Computed values

At the DFT (PBEsol) level, hafnium-site niobium (Nb_Hf) (site 1 of 2) in InHf2C (R3m) (sublattice concentration 1/14) shows a density of states within about 0.4 eV of the Fermi level of 0.324 states/eV per atom. According to OFR2, a neutral Sn-on-Cu antisite in Pd2CuSn (P4/mmm) (32-atom cell) has a density of states within about 0.4 eV of the Fermi level of 0.451 states/eV per atom. According to vdW-DF-cx, gallium-site germanium (Ge_Ga) in Ga2AuLa (R-3m) (sublattice concentration 1/16) has a density of states within about 0.4 eV of the Fermi level of 0.465 states/eV per atom. At the SCAN+rVV10 level, TaZr4S10 (C2/m) shows a density of states within about 0.4 eV of the Fermi level of 0.266 states/eV per atom. At the DFT (PBEsol) level, Cd substituting for Pt in PtIn2 (Fm-3m) (1 in 8) shows a density of states within about 0.4 eV of the Fermi level of 0.404 states/eV per atom. At the HSE12 level, copper-site platinum (Pt_Cu) in Sn4InCu2Au (P-3m1) (sublattice concentration 1/8) shows a density of states within about 0.4 eV of the Fermi level of 0.350 states/eV per atom. At the TPSS level, hexagonal NbB2 shows a density of states within about 0.4 eV of the Fermi level of 0.342 states/eV per atom. At the GFN1-xTB (tight binding) level, a neutral vacancy on the sulfur sublattice (V_S) (site 2 of 8) in MoWZr2S8 (Pm) (periodic cell with 24 atoms) (remark: doubtful: it relaxed to a cell whose proportions differ from the given one's by over 8%) shows a density of states within about 0.4 eV of the Fermi level of 0.610 states/eV per atom. At the hybrid DFT (HSE06) level, AlB2-type MnB2 (P6/mmm) shows a density of states within about 0.4 eV of the Fermi level of 0.078 states/eV per atom and a largest spin moment on one atom of 3.616 μB. Measurements on it find an ordered moment of 2.6 μB (powder, for Mn, neutron diffraction). At the r²SCAN+SOC level, silver-site indium (In_Ag) in Ag3Sr7 (P6_3mc) (sublattice concentration 1/12) shows a density of states within about 0.4 eV of the Fermi level of 0.864 states/eV per atom. At the hybrid DFT (HSE06) level, YSc5S6 (C2/m) shows a density of states within about 0.4 eV of the Fermi level of 0.433 states/eV per atom. According to HSEsol, Y4Fe4InGa (C2/m) has a density of states within about 0.4 eV of the Fermi level of 0.500 states/eV per atom and an energy of mixing from Y2Fe2In and Y2Fe2Ga in the Cmmm structure of 8.245 meV/atom. According to r²SCAN-L, a neutral C interstitial in Nb11W5 (Pm-3m) (32-atom cell) has a density of states within about 0.4 eV of the Fermi level of 0.904 states/eV per atom. At the DFT (PBEsol) level, a neutral vacancy on the manganese sublattice (v_Mn) (next to 4 Cr and 4 V) in Mn3Cr2V (P4/mmm) (periodic cell with 24 atoms) shows a density of states within about 0.4 eV of the Fermi level of 1.232 states/eV per atom. At the DFT (r2SCAN) level, niobium-site tantalum (Ta_Nb) in Cu2NbZr3 (P4/mmm) (sublattice concentration 1/4) (remark: doubtful: the k-mesh, or the interpolation on it, may be too coarse) shows a density of states within about 0.4 eV of the Fermi level of 1.058 states/eV per atom. According to DFT (PBEsol), AlIr3YB (P6_3/mmc) has a density of states within about 0.4 eV of the Fermi level of 0.472 states/eV per atom, a shear modulus (Hill average) of 106.2 GPa, a Young's modulus (Hill average) of 274.0 GPa, a highest zone-centre vibration of the computed cell of 569.5 cm⁻¹, a Poisson's ratio (Hill average) of 0.290 and a longitudinal speed of sound in a polycrystal of 5.272 km/s.